Co5LaP3 (Cmcm), substitutional Cl on the P site (6-fold site), 1 in 12; BLYP; electronic density of states near the Fermi level (within about 0.4 eV) 0.749 states/eV per atom
Al2Ga6N3As5 (P1), substitutional P on the N site (site 2 of 3), 1 in 6; DFT (LDA) (remark: doubtful: it includes the strain energy of another functional's geometry); ΔE_sub 0.72 eV
Pd2PtFe3 (Pmmm); DFT-PBEsol; bulk modulus 205 GPa
Ga2RhLi (Fm-3m); DFT (LDA); electronic density of states near the Fermi level (within about 0.4 eV) 0.372 states/eV per atom
Ni2Fe(001) surface (Cmcm), 7.0 Å film; DFT-PBEsol; electronic density of states near the Fermi level (within about 0.2 eV) 0.935 states/eV per atom; electron spin polarization in an energy window around E_F -64.15 %; max. atomic spin moment m_s 2.994 μB
Al3PdTa2(10-10) surface (P63/mmc), 13.4 Å film; hybrid DFT (HSE06); calculated energy gap 0.00 eV
SrPbTeO6 (P312); DFT (r2SCAN); cell length a 5.460 Å; unit cell dimension c 5.319 Å
SnGe3Si (Imm2), neutral Si on the Ge site (site 3 of 6), 30-atom cell; TASK; electronic density of states near the Fermi level (within about 0.4 eV) 0.013 states/eV per atom
GaCo4Y4(010) surface (C2/m), 4.0 Å film; HISS (remark: doubtful); electronic density of states near the Fermi level (within about 0.2 eV) 0.670 states/eV per atom
Ti2SiAsTe2 (P-4m2), sheet, 3 layers; r2SCAN+D3(BJ) (remark: doubtful); WF 4.79 eV
Ag4TeO4S (P213), Mn substituting for Ag (6-fold site), 1 in 16; DFT-PBEsol; ΔE_sub 0.08 eV
SnZr2Mg (I4/mmm), neutral Mg on the Zr site, 36-atom cell; DFT (r2SCAN); electronic density of states near the Fermi level (within about 0.4 eV) 0.627 states/eV per atom
Na3Rb2Br5(010) surface (C2/m), 8.9 Å film; BEEF-vdW; E_vac − E_CBM 2.54 eV
GaTi3C (Cmmm), neutral missing Ti atom (site 3 of 3), 30-atom cell; r2SCAN+D3(BJ); electronic density of states near the Fermi level (within about 0.4 eV) 0.639 states/eV per atom
CuAl3W10Ti2 (Fmm2); EAM (force field); mean atomic volume 16.7 Å^3/atom
Cd3BeS2Te2(11-20) surface (R3m), 6.3 Å film; SevenNet-l3i5 (machine-learned potential); E_surf 0.23 J/m^2
thortveitite-type In2Si2O7; HSE06+BSE; refractive index n at 589 nm with electron-hole interaction 1.897
MoLa2O6 (P21/c), neutral Mo on the La site, 36-atom cell; HSEsol; calculated largest gap near E_F 1.799 eV; calculated HOMO-LUMO energy gap ΔE_HL 1.605 eV; M_tot per cell 3 μB; max. atomic spin moment m_s 1.831 μB [experimental value: undoped MoLa2O6 (I-42m): band gap = 3.65 eV (powder, absorption edge from reflection spectrum)]
NiCo2Ti3 (C2/c); vdW-DF2; electronic density of states near the Fermi level (within about 0.4 eV) 0.813 states/eV per atom
Al2BP2As(100) surface (I-4m2), 9.1 Å film; HSEsol; calculated energy gap 0.53 eV
Sn2CdPb3Se6 (P1), substitutional Ga on the Pb site (site 1 of 3), 1 in 6; DFT (r2SCAN); ΔE_sub 1.01 eV
Fe3Ge (Pm-3m), Si substituting for Fe, 1 in 24; DFT (r2SCAN) (remark: doubtful: it includes the strain energy of another functional's geometry); ΔE_sub 1.77 eV
double perovskite Ba2NiMoO6 (Fm-3m); MACE-MPA-0 (machine-learned potential); longitudinal acoustic velocity (polycrystalline average) 5.604 km s⁻¹; shear sound speed (polycrystalline) 3.127 km s⁻¹; Debye temperature Θ_D from the average sound velocity 432.8 K
Sr2LuBiO6 (C2/m); hybrid DFT (HSE06); calculated largest gap near E_F 3.571 eV; calculated HOMO-LUMO energy gap ΔE_HL 3.571 eV
SnTi2In3O6 (C2/m); MACE-MPA-0 (machine-learned potential); mean atomic volume 15.6 Å^3/atom
Zn3PtCa(110) surface (Cmcm), 10.3 Å film; SOGGA (remark: doubtful: it includes the strain energy of another functional's geometry); E_surf 1.12 J/m^2
Al2CuNi2Ti(010) surface (Amm2), 8.5 Å film; MACE-MPA-0 (machine-learned potential); E_surf 1.51 J/m^2
RhCo3 (Pm-3m), (311) surface, 6.5 Å film; DFT-PBEsol; WF 4.69 eV
AgLa2P2O(110) surface (C2/m), 12.1 Å film; HISS+SOC; calculated direct band gap 1.331 eV
ZnS (P3m1), substitutional Hf on the Zn site (site 2 of 8), 1 in 24; DFT-PBEsol (remark: doubtful: the moment doesn't fit the electron count, so bands are partly filled on this k-mesh); calculated largest gap near E_F 2.052 eV; calculated HOMO-LUMO energy gap ΔE_HL 0.000 eV [experimental value: undoped ZnS (phase not stated): band gap = 3.6 eV (bulk)]
TlYSSe(11-20) surface (P63mc), 6.0 Å film; SevenNet-0 (machine-learned potential); E_surf 0.55 J/m^2
Ag2SnGeBr6 (R3), neutral H interstitial, 40-atom cell; DFT-PBEsol; largest displacement of a host atom 1.671 Å